Simulation summary

crystal	space group	case	functional	remark	result	expt.
Cd$_2$ZnS$_3$	#44	at 3 GPa	DFT (PBE)	-	longest Zn bond length in the first coordination shell 2.357 Å; relative volume change -4.531 %	-
Sc2In2AlN5	R3m	-	DFT (PBE)	doubtful: it includes the strain energy of another functional's geometry	formation enthalpy -0.8 eV per atom	-
HgMgS2	P3m1	-	MACE-MPA-0 (machine-learned potential)	without LO-TO splitting	top zone-centre optical mode 301 cm-1	-
4H-Ag	#194	-	GFN1-xTB (tight binding)	without LO-TO splitting	top zone-centre optical mode 162 cm-1	-
L10 AuAg	P4/mmm	+1% biaxial strain in the (100) plane, other dimensions held	DFT (PBE)	-	lowest zone-centre optic mode frequency (negative when imaginary) 82.80 cm-1	-
LaCo9In2	P4/mbm	-	DFT (PBE)	-	cell volume per atom 14 Å³/atom	-
K$_2$AgTlF$_6$	#225	-	PET-OMat-S+D3(BJ) (machine-learned potential)	-	lowest zone-centre optic mode frequency (negative when imaginary) -100.4 cm-1	-
Fe$_3$Co$_8$Pd	#10	(010) in-plane biaxial strain of -2%	PET-OMat-S (machine-learned potential)	-	cell volume per atom 11 Å³/atom	-
Heusler MnCo$_2$Ge	-	-	SevenNet-l3i5 (machine-learned potential)	-	cell volume per atom 12 Å³/atom	-
Pb$_2$LaNbO$_6$	#25	-	r2SCAN meta-GGA	-	cell volume per atom 18 Å³/atom	-
Sn$_2$NBr	-	two-dimensional (2D) nanosheet, uniaxial ΔL/L$_0$ = +1.6% along the in-plane direction orthogonal to a shortest lattice vector	PW91	-	calculated band-gap energy 0.7 eV	-
LiZn$_{13}$	#226	-	DFT (PBEsol)	-	theoretical density 6.588 g/cm^3; mean nearest-neighbour distance 2.582 Å; a 12.00 Å; mean distance d$_{avg}$ of the 24 nearest atoms from the Li site 3.484 Å	-
MgGeO2	P4mm	at 1.5 GPa	GLLB-SC	-	electron effective mass m* 0.53 m_e	-
calcite-type ScBO$_3$	-	applied [0001]–[1-100] shear of +3.6%	GW (G₀W₀@PBE)	-	calculated band-gap energy 6.9 eV	-
AgCuSnSe3	Cm	-	DFT-LDA	doubtful	density of electronic states g(E) within roughly 0.2 eV on either side of the Fermi level 0.096 states/eV per atom	-
ZrV$_3$Si$_4$	#6	-	RPBE	-	cell volume per atom 15 Å³/atom	-
Pb4TeSe3	Pm-3m	-3.6% uniaxial strain along [111]	r2SCAN meta-GGA	-	E$_{strain}$ 6.053 meV/atom; uniaxial normal stress (compression negative) -1.633 GPa	-
Mg$_2$ZnO$_3$	#164	(11-20) in-plane biaxial strain of -1%	DFT (PBEsol)	-	cell volume per atom 9 Å³/atom	-
CoAg	#166	AFM, alternating (0001) planes	DFT (PBEsol)	-	cell volume per atom 14 Å³/atom	-
Mg3As2	Pn-3m	-	PBE+D3	-	calculated smallest direct gap 0.830 eV	Mg3As2 (cubic, Ia-3): band gap = 2.6 eV
RbNbF$_3$	#221	uniaxial strain ε = +1.2% along [110]	DFT (PBE)	-	theoretical density 4.732 g/cm^3; mean nearest-neighbour distance 2.351 Å; shortest bond length from Rb to its first coordination sphere 3.043 Å; longest Rb bond length in the first coordination shell 3.117 Å; average transverse strain -0.634 %	-
NbWMo$_2$Ge$_8$	#47	uniaxial [100] strain of +2%, laterally clamped	DFT (PBEsol)	-	mean nearest-neighbour distance 2.695 Å; shortest bond length from Mo to its first coordination sphere 2.709 Å; longest Mo bond length in the first coordination shell 2.775 Å	-
GaAlN2	Pm	+2.4% biaxial strain in the (010) plane	DFT (PBEsol)	-	cell volume per atom 11 Å³/atom	-
Ga$_3$AlP$_4$	#38	at 4.5 GPa	GW (G₀W₀@PBEsol)	-	calculated band-gap energy 2.0 eV	-
ScBN$_2$	#156	-	SCAN	-	calculated band-gap energy 2.5 eV	-
GaAlS$_3$	#9	(001) in-plane biaxial strain of +1.5%	r2SCAN meta-GGA	-	electron effective mass m* 0.39 m_e	-
SrTiO$_3$	#99	at 3 GPa	GW (G₀W₀@PBE)	-	calculated smallest direct gap 3.722 eV	SrTiO3 (Pm-3m) at ambient pressure: smallest direct gap = 3.85 eV (spectroscopic ellipsometry at room temperature)
paraelectric LiNbO$_3$	#167	-3% biaxial (11-20) strain at constant perpendicular cell length	DFT (PBE)	-	E$_{strain}$ 24.71 meV/atom; average in-plane stress (tensile positive) -12.36 GPa	-
SnSb$_2$S$_2$Te$_2$	-	two-dimensional (2D) nanosheet, biaxial strain ε$_∥$ = -0.5%	DFT (PBEsol)	-	E$_{strain}$ 0.384 meV/atom; average in-plane stress σ$_{2D}$ (+ tensile, − compressive) -0.548 N/m	-
purple plague (AuAl$_2$)	#225	at 6 GPa	DFT (PBEsol)	-	density of electronic states g(E) within roughly 0.2 eV on either side of the Fermi level 0.294 states/eV per atom; Fermi-surface average of v$_F$ 10.96 10⁵ m/s; melting point 1186 K	AuAl2 (Fm-3m) at ambient pressure: melting point = 1333 K
AlB5P6	P-62m	at 6 GPa	PBE+D3(BJ)	-	relative volume change -12.27 %	-
InGaGe	#194	-	PET-OMat-S (machine-learned potential)	doubtful: it relaxed to a cell whose proportions differ from the given one's by over 8%	formation enthalpy 0.1 eV per atom	-